First-principles data

With PBEsol, we obtain for ordered Cd0.6Zn0.4Se in Imm2 an a of 4.158 Å, a lattice parameter b of 21.00 Å, a c-axis length of 5.893 Å, a density of 5.569 g/cc and a mean nearest-neighbor separation of 2.514 Å.
Calculations on Ta3Pb in I-42m with r2SCAN yield an a of 10.61 Å, a c-axis length of 5.702 Å, a density of 15.54 g/cc, a mean nearest-neighbor separation of 2.784 Å, a minimum first-shell coordination distance d_min of Ta of 2.670 Å and a longest Ta bond length in the first coordination shell of 3.094 Å.
With r2SCAN, we obtain for ordered HgGeP0.5As1.5 in C2 an a of 8.374 Å, a lattice parameter b of 11.25 Å, a c-axis length of 8.373 Å, a density of 6.753 g/cc, a mean nearest-neighbor separation of 2.453 Å and a conventional unit cell angle β of 90.30 °.
With r2SCAN, we obtain for Zr2MnIr2CuAl2 in Fmm2 an a of 8.714 Å, a lattice parameter b of 8.795 Å, a c-axis length of 12.66 Å, a density of 10.12 g/cc and a mean nearest-neighbor separation of 2.653 Å.
Calculations on PdCo2Pt5Ni2 in P2/m (-2% uniaxial strain along [100]) with r2SCAN yield an a of 4.518 Å, a lattice parameter b of 2.725 Å, a c-axis length of 11.06 Å, a density of 16.14 g/cc, a mean nearest-neighbor separation of 2.609 Å and a minimum first-shell coordination distance d_min of Ni of 2.609 Å.
Calculations on CoGaB2O6 in R-3 (spins ferromagnetic) with PBEsol yield an a of 4.600 Å, a c-axis length of 14.17 Å, a density of 4.724 g/cc and a mean nearest-neighbor separation of 1.506 Å.
With r2SCAN, we obtain for Ta5Al in C2/m (at 9 GPa) an a of 10.20 Å, a lattice parameter b of 3.431 Å, a c-axis length of 6.087 Å, a density of 15.18 g/cc, a mean nearest-neighbor separation of 2.795 Å and a minimum first-shell coordination distance d_min of Al of 2.790 Å.
Calculations on silicon(IV) selenide in Ibam (+0.75% uniaxial strain along [100]) with HSE06+D3 yield an a of 5.928 Å, a lattice parameter b of 10.38 Å, a c-axis length of 5.853 Å, a density of 3.431 g/cc, a mean nearest-neighbor separation of 2.275 Å and a minimum first-shell coordination distance d_min of Si of 2.275 Å. When SiSe2 (Ibam) is measured, a = 5.998 Å (structure determination, on the paper's own axes). When unstrained SiSe2 (Ibam) is measured, the density is 3.65 g/cm³.
With PBEsol, we obtain for Co4Ga in I4/m (-2.4% biaxial strain in the (001) plane) an a of 5.413 Å, a c-axis length of 3.626 Å, a density of 9.547 g/cc, a mean nearest-neighbor separation of 2.380 Å, a minimum first-shell coordination distance d_min of Ga of 2.445 Å and a longest Ga bond length in the first coordination shell of 2.496 Å.
Calculations on Ag5Cu4 in I4/mmm with r2SCAN yield an a of 2.899 Å, a c-axis length of 31.59 Å, a density of 9.927 g/cc and a mean nearest-neighbor separation of 2.658 Å.
Calculations on Cu2Se3 in Cmcm (+0.8% biaxial strain in the (010) plane) with r2SCAN+rVV10 yield an a of 6.344 Å, a lattice parameter b of 12.68 Å, a c-axis length of 5.324 Å, a density of 5.644 g/cc, a mean nearest-neighbor separation of 2.395 Å and a minimum first-shell coordination distance d_min of Cu of 2.434 Å.
With r2SCAN, we obtain for PbZnSe2 in R-3m (at 1.5 GPa) an a of 3.993 Å, a c-axis length of 20.16 Å, a density of 7.705 g/cc, a mean nearest-neighbor separation of 2.778 Å and a mean distance between the selenium site and the 6 closest atoms of 2.862 Å.
With PBEsol, we obtain for NdAlH6 in R-3m (remark: not the ground state) an a of 6.258 Å, a c-axis length of 6.068 Å, a density of 4.291 g/cc and a mean nearest-neighbor separation of 1.802 Å. When it is measured, a = 6.385, c = 6.174 Å (powder, diffraction refinement).
Calculations on Co3Pt2PdNi2 in Pmmm with r2SCAN yield an a of 3.649 Å, a lattice parameter b of 3.690 Å, a c-axis length of 7.513 Å, a density of 12.98 g/cc, a mean nearest-neighbor separation of 2.566 Å and a minimum first-shell coordination distance d_min of Pt of 2.557 Å.
With HSE06+D3, we obtain for diantimony tritelluride in P-3m1 (+2% uniaxial strain along [1-100]) an a of 4.301 Å, a c-axis length of 10.51 Å, a density of 6.247 g/cc, a mean nearest-neighbor separation of 3.012 Å, a minimum first-shell coordination distance d_min of Te of 2.977 Å and a longest Te bond length in the first coordination shell of 3.153 Å. As measured, unstrained Sb2Te3 (R-3m) has a density of 6.488 g/cm³.
With PBEsol, we obtain for CrFe3Te4 in P-43m an a of 5.649 Å, a density of 6.723 g/cc, a mean nearest-neighbor separation of 2.498 Å, a minimum first-shell coordination distance d_min of Te of 2.488 Å and a longest Te bond length in the first coordination shell of 2.565 Å.